Calculations on CoO (Cmc2_1) with HSE (remark: doubtful: it relaxed to a cell whose proportions differ from the given one's by over 8%) yield a volume of 12 Å3/atom. As measured, CoO (Fm-3m) has a volume of 9.68 Å³/atom (diffraction).